| compound | space group | theory | result | measured |
|---|---|---|---|---|
| indium tin telluride InSnTe | R-3m | HSE06 | computed minimum direct energy gap 0.35 eV | - |
| α-manganese monosulfide | Fm-3m | HSE06 | computed minimum direct energy gap 3.46 eV | - |
| rock-salt strontium sulphide | Fm-3m | HSE06 | computed minimum direct energy gap 3.99 eV | smallest direct gap = 4.83 eV (NaCl structure, 2 K, at X) |
| chalcopyrite silver aluminum disulfide | - | HSE06 | computed minimum direct energy gap 3.16 eV; ρ<sub>calc</sub> 3.86 g/cm3; E<sub>hull</sub> (compound itself excluded from the hull) -93 meV atom⁻¹ | band gap = 3.19 eV (the energy of the direct band-edge exciton, at 300 K, by thermoreflectance spectroscopy, on a single crystal), density = 3.94 g/cm³ (chalcopyrite) |